Simulation summary

In2Sb2S3Se3 (space group R3m) by r2SCAN+D3(BJ) → density 5.398 g/cm³, mean distance to the nearest neighbour 2.682 Å, lattice constant a 3.935 Å, lattice constant c 55.48 Å, mean distance from the In site to its 6 nearest neighbours 2.750 Å
Hf2IrCu (space group Fm-3m) by DFT-r2SCAN → density 14.86 g/cm³, mean distance to the nearest neighbour 2.812 Å, lattice constant a 6.494 Å, mean distance from the Ir site to its 8 nearest neighbours 2.812 Å
WTi5 (space group C2/m) by DFT-r2SCAN → density 6.935 g/cm³, mean distance to the nearest neighbour 2.655 Å, lattice constant a 9.721 Å, lattice constant b 4.530 Å, lattice constant c 5.605 Å, β of the conventional cell 124.8 °
lutetium oxysulphide (space group P$\bar{3}$m1) by DFT-r2SCAN → density 8.952 g/cm³, mean distance to the nearest neighbour 2.331 Å, lattice constant a 3.700 Å, lattice constant c 6.479 Å, mean distance from the S site to its 6 nearest neighbours 2.815 Å; vs observed: density 9.02 g/cm³ (hexagonal), a = 3.708 Å (powder XRD)